Calculated properties

compound & symmetry & system & functional & cell volume per atom [Å3/atom] & lab value \\
\hline
monoclinic Mo$_2$TaCN$_2$ & Cm, no. 8 & - & PBEsol & 10.3 & - \\
Cd3HgSTe3 & Pm & -0.5% biaxial strain in the (100) plane & PET-OMAD-S (machine-learned potential) & 31.6 & - \\
TaVN2 & P-6 & - & PET-OMat-S (machine-learned potential) & 10.5 & - \\
orthorhombic PbSi$_3$C$_2$Ge$_2$ & Cmm2, no. 35 & - & PBE & 17.4 & - \\
trigonal ReSnS$_2$Se$_2$ & P3m1, no. 156 & -1% biaxial strain in the (0001) plane & PBE+D3(BJ) & 20.5 & - \\
orthorhombic TiZrBa$_2$O$_6$ & Pmm2, no. 25 & started as Pmm2 & MACE-MPA-0+D3(BJ) (machine-learned potential) & 14.2 & - \\
ZnK2O2 & Immm, No. 71 & - & AM05 & 17.5 & - \\
rhombohedral Pb$_3$Ge$_2$Se$_5$ & R$\bar{3}$m, no. 166 & at 0.5 GPa & PBEsol & 25.2 & - \\
orthorhombic TaY$_3$O$_7$ & C222$_1$, no. 20 & +1.5% biaxial strain in the (001) plane & PBEsol & 13.4 & unstrained TaY3O7 (C2221): volume 13.17 Å³/atom (diffraction) \\
monoclinic Cu$_3$NiPt$_2$ & Cm, no. 8 & - & SevenNet-0 (machine-learned potential) & 13.0 & - \\
hexagonal SiC & P$\bar{6}$m2, no. 187 & - & GFN1-xTB (tight binding) & 9.8 & SiC (R3m): volume 10.33 Å³/atom (diffraction) \\
monoclinic ZrHfN$_2$ & C2/m, no. 12 & - & PBE & 11.9 & - \\
trigonal ZnMgO$_2$ & P3m1, no. 156 & +2.4% biaxial strain in the (0001) plane & PBE & 12.5 & - \\
6H-ZnS & - & -1.6% biaxial strain in the (0001) plane & PBEsol & 18.8 & unstrained ZnS (4-layer polytype, P63mc): volume 19.81 Å³/atom (diffraction) \\
trigonal Al$_6$P$_5$As & P3m1, no. 156 & - & GFN1-xTB (tight binding) & 21.5 & - \\
Fe2Co2Ni3 & I4mm & - & PBE & 11.1 & - \\
cubic AlFe$_3$H & Pm$\bar{3}$m, no. 221 & - & PBEsol & 9.6 & - \\
orthorhombic Ga$_2$NiMoV & Cmce, no. 64 & - & PBE & 14.5 & - \\
orthorhombic VTe & Cmcm, no. 63 & - & PBEsol & 20.7 & VTe (P63/mmc): volume 20.61 Å³/atom (diffraction) \\
GeSi2O6 & C222 & - & PBE+U & 14.9 & - \\
monoclinic TiZrN$_2$ & P2/m, no. 10 & - & MACE-MPA-0 (machine-learned potential) & 11.0 & - \\
trigonal Ge$_2$SbGaTe$_5$ & P3m1, no. 156 & -0.8% biaxial strain in the (0001) plane & rev-vdW-DF2 & 28.2 & - \\
Sn7Ge & P-43m & - & GFN1-xTB (tight binding) & 32.7 & - \\
rock salt HfC & Fm$\bar{3}$m, no. 225 & -0.5% biaxial strain in the (001) plane & SevenNet-0 (machine-learned potential) & 12.5 & - \\
rhombohedral AlSc$_2$N$_3$ & R3, no. 146 & - & PET-OMat-S (machine-learned potential) & 12.6 & - \\
cubic SnTlF$_3$ & Pm$\bar{3}$m, no. 221 & at 1.5 GPa & SevenNet-l3i5 (machine-learned potential) & 20.3 & - \\
wurtzite ZnSe & P6$_3$mc, no. 186 & - & r2SCAN+D3(BJ) & 22.4 & volume 22.39 Å³/atom (diffraction) \\
rhombohedral AlZn$_2$Li$_2$Sb & R3m, no. 160 & +2% uniaxial strain along [0001] & PET-OMAD-S (machine-learned potential) & 18.4 & - \\
Hf2CN & P4/mmm & -2.4% biaxial strain in the (001) plane & revTPSS & 11.4 & - \\
orthorhombic TaScB$_4$ & Pmmm, no. 47 & -1% biaxial strain in the (001) plane & PBE & 9.3 & - \\
α-ZrSi & Pnma & - & PET-OMAD-S (machine-learned potential) & 17.3 & volume 17.41 Å³/atom (diffraction) \\
tetragonal TaInAg$_2$O$_5$ & P4mm, no. 99 & at 5 GPa & r2SCAN & 13.8 & - \\